Calculated properties

Within PBE+SOC, hafnium tantalum silicide (HfTaSi4) [F222] is found to have a DOS near E_F (about ±0.2 eV) of 0.218 states/eV per atom.

gamma-TaNO was studied in DFT (PBE) (remark: doubtful: it includes the strain energy of another functional's geometry), where its formation energy from the elements equals -1.91 eV atom⁻¹.

Within mBJ, MgZn2S3 [Imm2] is found to have a harmonic average of the effective mass of holes over crystal directions of 0.653 m_0.

Within PET-OMat-S (machine-learned potential), magnesium chloride (MgCl2) [P63/mmc] is found to have a volume of 26.5 Å³ per atom. Experimentally, MgCl2 (P-3m1) has a volume of 22.68 Å³/atom (diffraction).